First-principles data

DFT (LDA) predicts that tetragonal BiAsOS2 (space group P4/nmm, tetragonal) (lattice fixed to that of BiSbOS2) has a calculated band gap of 0.60 eV.

DFT-PBEsol gives orthorhombic Zn2HgSSe2 (space group Cmc21, orthorhombic) an atomic volume of 23.3 A^3/atom.

DFT-r2SCAN predicts that tetragonal Li2CaGeSe4 (space group I-42m, tetragonal) has an atomic volume of 23.2 A^3/atom.

mTASK gives monoclinic Cu2CdSiS2Se2 (space group C2, monoclinic) (+0.75% shear deformation between [100] and [010]) a calculated band gap of 1.85 eV.

PET-OMat-S (machine-learned potential) gives tetragonal Ag5Li4 (space group I4/mmm, tetragonal) a C11 of 29.92 GPa, a C12 of 40.47 GPa, a C13 of 26.18 GPa, a C33 of 37.93 GPa and a C44 of 18.58 GPa.

DFT-r2SCAN gives La4Ni4Ge2AsP (space group Imm2) (+2.4% uniaxial strain along [010]) a first-shell P bond distance (max.) of 2.314 Å and a strain averaged over the two transverse directions of -0.610 %.

v2-sregTM predicts that monoclinic C7H5BrO2 (space group P21, monoclinic) has a calculated minimum direct band gap of 2.373 eV.

Experimentally, unstrained Fe3Al (D03, Fm-3m) has a magnetic anisotropy constant of -0.008 MJ/m³ (300 K, ordered). Experimentally, unstrained Fe3Al (Fm-3m) has an ordered moment of 1.5 μB (for Fe). DFT-PBEsol predicts that cubic triiron aluminide (Fe3Al) (space group Fm-3m, cubic) (-3.6% [111] uniaxial strain) has a D(E) averaged from about 0.2 eV below to about 0.2 eV above EF of 0.926 states/eV per atom, an average Fermi velocity of 2.218 10⁵ m/s, a spin polarisation of the electronic states near the Fermi level of -24.27 %, a maximum local spin moment of 2.250 μB, a magnetocrystalline anisotropy K per atom (K > 0 for an easy axis) of -0.036 meV per atom and a MAE density (easy axis if positive) of -0.517 MJ/m³.

DFT-PBEsol gives orthorhombic Eu2BiSb2 (space group Immm, orthorhombic) (at 1 GPa) an atomic volume of 29.1 A^3/atom.

r2SCANh gives Mg2Zn4Se5S (space group P1) a calculated minimum direct band gap of 2.777 eV.

DFT-HSE06 predicts that tetragonal Hg2Mg5S7 (space group I-4m2, tetragonal) (remark: without LO-TO splitting) has a maximum zone-center phonon frequency (no LO-TO splitting) of 408 cm-1.

In the lab, C9H11NO3 (P1) shows a = 4.801, b = 6.552, c = 7.505 Å (single crystal, 173 K, single-crystal X-ray diffraction, on the paper's own axes). rVV10 gives triclinic C9H11NO3 (space group P1, triclinic) a unit-cell parameter a of 4.741 Å, a b of 6.474 Å, a unit cell dimension c of 7.335 Å, a density ρ of 1.398 g/cm3, an average nearest-neighbor distance of 1.135 Å and a minimum first-shell coordination distance d_min of N of 1.029 Å.

DFT-HSE06 gives tetragonal Ta4RhAl (space group I422, tetragonal) (remark: without LO-TO splitting) a maximum zone-center phonon frequency (no LO-TO splitting) of 433 cm-1.

DFT-PBEsol gives rhombohedral SrB2PtO6 (space group R-3, rhombohedral) (remark: doubtful: two programs disagree under PBEsol) an imaginary part of the refractive index at 193 nm of 0.660.

rSCAN gives tetragonal Cs2MnF5 (space group P4/mmm, tetragonal) (remark: not the ground state) a net spin moment of 0.50 μB/atom.

DFT-HSE06 predicts that hexagonal lutetium polonide (LuPo) (space group P63/mmc, hexagonal) has an E_form of -0.90 eV per atom.

DFT-r2SCAN gives tetragonal Zn2HgS2Te (space group I-4m2, tetragonal) (at 1.5 GPa) a harmonic average of the effective mass of holes over crystal directions of 0.222 m0.

DFT-PBEsol predicts that cubic TiTaFePt (space group F-43m, cubic) (lattice fixed to that of TiTaFeCo) has a net spin moment of 0.28 μB/atom.

DFT-PBEsol gives hexagonal NbAg2 (space group P6/mmm, hexagonal) (+3.38% shear deformation between [0001] and [1-100]) a D(E) averaged from about 0.2 eV below to about 0.2 eV above EF of 0.316 states/eV per atom, an average Fermi velocity of 5.035 10⁵ m/s, a strain energy Es of 2.444 meV per atom and a shear stress component of 1.393 GPa.

DFT (LDA) gives orthorhombic C2F3N (space group Cmc21, orthorhombic) (at 3 GPa) an electron effective mass of 2.00 m0.

TM predicts that monoclinic ordered Y3Sc0.5In0.5N4 (space group P2/m, monoclinic) (-0.8% [100] uniaxial strain) has a calculated minimum direct band gap of 0.533 eV.

PET-OMat-S (machine-learned potential) gives Ti8C2N3 (space group C2/m) a Hill shear modulus of 93.96 GPa, a Young's modulus (Voigt–Reuss–Hill average) of 238.4 GPa, a Poisson's ratio νH in the Hill approximation of 0.269, a polycrystalline longitudinal sound velocity of 7.880 km/s, a transverse wave speed cT in a polycrystalline solid of 4.432 km/s and a ΘD (elastic) of 641.5 K.

DFT-PBEsol predicts that SrCdH4F8 (space group F222) has an atomic volume of 11.3 A^3/atom.

PBEsol+D3 gives β-tridymite silicon(IV) oxide (space group P63/mmc, hexagonal) (+0.75% shear deformation between [11-20] and [0001]) (remark: doubtful) a harmonic average of the effective mass of holes over crystal directions of 1.416 m0.

MACE-MPA-0 (machine-learned potential) gives cubic CrMn2 (space group Fd-3m, cubic) an atomic volume of 11.8 A^3/atom.

SCAN+rVV10 gives Zr4S6SeTe (space group P3m1) an atomic volume of 24.3 A^3/atom.

DFT-HSE06 predicts that alpha-nickel(II) molybdate (remark: doubtful) has an electron effective mass of 1.57 m0.

EAM (force field) gives tetragonal Ti2FeNi9 (space group P4/mmm, tetragonal) a C44 of 99.19 GPa, a Poisson's ratio νH in the Hill approximation of 0.315, a polycrystalline longitudinal sound velocity of 5.403 km/s, a transverse wave speed cT in a polycrystalline solid of 2.809 km/s and a ΘD (elastic) of 411.0 K.

DFT-r2SCAN gives monoclinic Pd6Co (space group C2/m, monoclinic) an atomic volume of 14.6 A^3/atom.

DFT (LDA) predicts that monoclinic GeSe3 (space group P21/m, monoclinic) has a D(E) averaged from about 0.2 eV below to about 0.2 eV above EF of 0.170 states/eV per atom.

HSE03 predicts that trigonal Pt2Al3 (space group P-3m1, trigonal) (+2.25% shear deformation between [0001] and [1-100]) has a D(E) averaged from about 0.2 eV below to about 0.2 eV above EF of 0.157 states/eV per atom.

DFT-HSE06 gives Ca2MgGeN (space group P4/mmm) an incompressibility of 66 GPa.